Calculated properties

Zr3SiC2 (space group P6_3/mmc) | anisotropic Eliashberg theory in r2SCAN | anisotropic Migdal–Eliashberg critical temperature T_c (r²SCAN, SOC-corrected where applicable) 2.6 K
KNaTe (space group Pnma) | perturbation theory (r2SCAN) | ε_∞ (AMSET input) 4.0
Ba3SrY8Cu4O20 (space group Pm) | r2SCAN+U | atomic volume 13.6 Å³ per atom
ordered InSb0.25P0.75(331) surface (space group P-43m) | r2SCAN+rVV10 (remark: may be polar) | surface energy 0.86 J/m²
maslovite (BiPtTe) | r2SCAN+rVV10 | magnetization M 0.00 μB per atom
2H delafossite cuprous chromite | Boltzmann equation in the hybrid HSE06 (remark: without scattering by spins) | anisotropy factor κ_lat(max)/κ_lat(min) at room temperature from the BTE with the HSE06 hybrid functional 1.26 | smallest principal value of the HSE06 BTE lattice thermal conductivity tensor at room temperature 70.89 W/(m·K) | direction-averaged lattice thermal conductivity κ_lat at room temperature from the HSE06 phonon BTE 77.01 W/(m·K) [observed: CuCrO2 (R-3m): thermal conductivity 5.5 W/(m K) (polycrystal, 300 K)]
stannite-type silver zinc tin sulfide | HSE06 | smallest HSE06 direct gap between the first and second conduction bands near the band edge (up to 5 eV) 2.07 eV
YSc2S3 (space group P-3m1) | isotropic Eliashberg theory in r2SCAN | isotropic Migdal–Eliashberg critical temperature 6.6 K